Computed values

Calculations on a (101)-oriented surface of MgSc₄Al₅ intermetallic (space group P4/mmm, no. 123) (12.5-Å-thick slab) with r²SCAN yield a work function of 3.66 eV. Calculations on La₄GeP₂(010) surface (space group Cmcm, no. 63) (13.7-Å-thick slab) with LDA yield a work function of 2.90 eV. Calculations on a (110)-oriented surface of Mg₃Au₂Zn₂ intermetallic (space group Cmmm, no. 65) (11.9-Å-thick slab) with r2SCAN+SOC yield a work function of 4.36 eV. Calculations on a (010)-oriented film of NbW intermetallic (~11 Å thick ({100} of the parent cubic lattice), outermost W replaced by Re) with HISS yield a work function of 3.79 eV. Calculations on a (001)-oriented surface of HfNbSn intermetallic (space group I4/mmm, no. 139) (15.2-Å-thick slab) with r²SCAN yield a work function of 3.72 eV. With r²SCAN, we obtain for a (010)-oriented surface of La₆RuTe₅ (lanthanum ruthenium telluride) (space group C2/m, no. 12) (13.4-Å-thick slab) a work function of 3.04 eV. Calculations on a (112̄0)-oriented surface of NbMoN₂ (niobium molybdenum nitride) (space group P6₃/mmc, no. 194) (7.2-Å-thick slab) with MS-B86bl yield a work function of 3.61 eV. Calculations on a (100)-oriented surface of PdAu₂Al₆ intermetallic (space group Immm, no. 71) (6.3-Å-thick slab) with r2SCAN+SOC yield a work function of 4.66 eV. With r2SCAN+rVV10, we obtain for a (100)-oriented surface of VHfTaC₃ (vanadium hafnium tantalum carbide) (space group I4mm, no. 107) (6.3-Å-thick slab) a work function of 4.12 eV. With r²SCAN, we obtain for ordered TiIn₀.₈Ga₀.₂(110) surface (space group P4/mmm, no. 123) (6.2-Å-thick slab) a work function of 4.18 eV. As measured, Ti (P63/mmc) has a work function of 4.33 eV. With HSE06, we obtain for a (101̄1)-oriented surface of titanium (Ti) (space group P6/mmm, no. 191) (20.5-Å-thick slab) a work function of 4.02 eV. Calculations on Ge₂Te₂S(100) surface (space group Cmc2₁, no. 36) (5.8-Å-thick slab) with r²SCAN yield a work function of 4.96 eV. With mBEEF, we obtain for a (112̄0)-oriented film of Ti₆GaN (titanium gallium nitride) (with a thickness of about 12 Å, orientation given in the ordered crystal's own axes) a work function of 3.74 eV. Calculations on a (110)-oriented surface of FeCo₂Pt₅Ni₂ intermetallic (space group P2/m, no. 10) (6.9-Å-thick slab) with PBEsol yield a work function of 5.16 eV. With PBEsol, we obtain for the (100) surface of TiVN (space group P4/nmm) (4.5 Å film) a work function of 3.50 eV. With TM, we obtain for a (0001)-oriented surface of PtCu₃ intermetallic (space group P6₃/mmc, no. 194) (4.2-Å-thick slab) a work function of 5.12 eV. With HSE06, we obtain for a (100)-oriented surface of YZnSn₂ intermetallic (space group P4/nmm, no. 129) (8.6-Å-thick slab) a work function of 3.91 eV. Calculations on a (100)-oriented film of LaAu₂ZnAl intermetallic (thickness of about 8 Å, with substitution of the outermost Al by Si) with r²SCAN yield a work function of 3.59 eV. With r²SCAN, we obtain for the (0001) surface of Cu2Ni3Ge2 (space group R-3m) (12.3 Å film) a work function of 4.13 eV. Calculations on a (001)-oriented surface of CoNiInSb (cobalt nickel indium antimonide) (space group P2₁, no. 4) (15.3-Å-thick slab) with PBEsol yield a work function of 4.11 eV. Calculations on a (110)-oriented surface of Ca₂GaSi (calcium gallium silicide) (space group Amm2, no. 38) (8.9-Å-thick slab) with MS-B86bl yield a work function of 3.12 eV. Calculations on a (001)-oriented film of TiPtAu intermetallic (with a thickness of about 8 Å, orientation given in the ordered crystal's own axes) with BEEF-vdW yield a work function of 5.17 eV. With r²SCAN, we obtain for a (110)-oriented surface of MgTi₂Mo intermetallic (space group P4/mmm, no. 123) (4.5-Å-thick slab) a work function of 4.11 eV. With HSE06, we obtain for a (101̄0)-oriented surface of Rh₂Pd₇ intermetallic (space group P3̄1m, no. 162) (4.1-Å-thick slab) a work function of 4.41 eV. With PBEsol, we obtain for a (110)-oriented surface of MoMn₂Al intermetallic (space group Fm3̄m, no. 225) (4.1-Å-thick slab) (remark: doubtful) a work function of 4.83 eV. Calculations on a (101̄0)-oriented surface of Ti₃Pd₄In₂ intermetallic (space group P3̄m1, no. 164) (3.8-Å-thick slab) with HSE06 yield a work function of 3.93 eV. With HISS, we obtain for a (100)-oriented film of TaCo₂Ni intermetallic (film thickness ~9 Å) (remark: doubtful) a work function of 4.40 eV. With HSE06, we obtain for a (001)-oriented film of BaY₃Ru intermetallic (with a thickness of about 13 Å, orientation given in the ordered crystal's own axes) a work function of 2.77 eV. With r²SCAN, we obtain for a (110)-oriented surface of Ni₄Zn intermetallic (space group I4/m, no. 87) (3.9-Å-thick slab) a work function of 4.29 eV. With HSE06, we obtain for the (11-20) surface of Ti4AlSiN2 (space group P-6m2) (7.4 Å film) a work function of 3.29 eV. With HSE06, we obtain for a (100)-oriented surface of Y₂Pt₂In intermetallic (space group P4/mbm, no. 127) (7.7-Å-thick slab) a work function of 3.27 eV. With BLYP, we obtain for a (110)-oriented film of LaCu₂SnSb (lanthanum copper tin antimonide) (thickness ≈ 9 Å, indexed as {100} in the underlying tetragonal cell) a work function of 3.32 eV.